Calculated properties

Crystal, Symmetry, Case, Theory, Mean atomic volume [Å3/atom], lab value
ZrTi3S3Se5, #8, external pressure of 8 GPa, rev-vdW-DF2, 18.6, -
C49 ZrSi2, -, external pressure of 20 GPa, SevenNet-l3i5 (machine-learned potential), 14.8, ZrSi2 (Cmcm) at ambient pressure: volume 16.71 Å³/atom (diffraction)
ZnHfO3, Pnma, -, SevenNet-l3i5+D3(BJ) (machine-learned potential), 11.3, -
Mg2Si2SbPAs2, P1, -, DFT-r2SCAN, 24.2, -
MgSnP2O8, C2/m, -, MACE-MPA-0 (machine-learned potential), 12.0, -
Sc2Fe2CSn2, #12, spin-unpolarized, DFT-PBEsol, 16.0, -
CTe2, #60, -, rVV10, 33.7, -
Nb2Zr2CN3, #44, -, DFT-PBEsol, 11.7, -